tetragonal Ga2Se2Te in I4_1md (under uniaxial strain of -1% in the [001] direction) was studied in r2SCAN, where its lattice constant a equals 7.354 angstrom, its unit-cell edge length c equals 10.72 angstrom, its volumetric mass density equals 4.870 g/cm³, its avg. NN distance r_NN equals 2.450 angstrom, its minimum first-shell distance around Se equals 2.419 angstrom and its maximum distance from Se to its first-shell neighbors equals 2.473 angstrom. When unstrained Ga2Se2Te (I41md) is measured, a = 7.261, c = 10.72 Å (diffraction).

rhombohedral Ba2SrMn2O8 in R-3m ((0001) plane strained biaxially by +1.5%) was studied in PBEsol, where its magnetic moment equals 0.31 Bohr magnetons per atom.

SnPbHf2O6 in R3m was studied in revTPSS (remark: doubtful: it includes the strain energy of another functional's geometry), where its mixing enthalpy with respect to R3c PbHfO3 and R3c SnHfO3 equals 3.501 meV atom⁻¹.

Zn2SSe in R3m was studied in PET-OMat-S+D3(BJ) (machine-learned potential), where its mean κ_lat (T = 300 K) equals 17.25 W/m·K, its in-plane (⊥ c) lattice thermal conductivity at 300 K equals 17.39 W/m·K, its lattice thermal conductivity in the c direction at 300 K equals 16.97 W/m·K and its lattice thermal conductivity (κ_xx + κ_yy + κ_zz)/3 at 300 K with one isotope per element equals 18.08 W/m·K.

Within LDA, orthorhombic Mg2Pt3Zn3 in Amm2 is found to have a DOS within ~0.2 eV of E_F of 0.242 states/eV per atom.

hexagonal NaAgSe in P6_3/mmc was studied in HSE06, where its atomic volume equals 22.9 A^3/atom.

Within r2SCAN, tetragonal BaPbTi2O6 in P4mm is found to have a lattice constant a of 3.939 angstrom and a volumetric mass density of 6.994 g/cm³.

Ca2Al2S2Se3 in P-3m1 was studied in rVV10, where its m_e* equals 0.19 m0.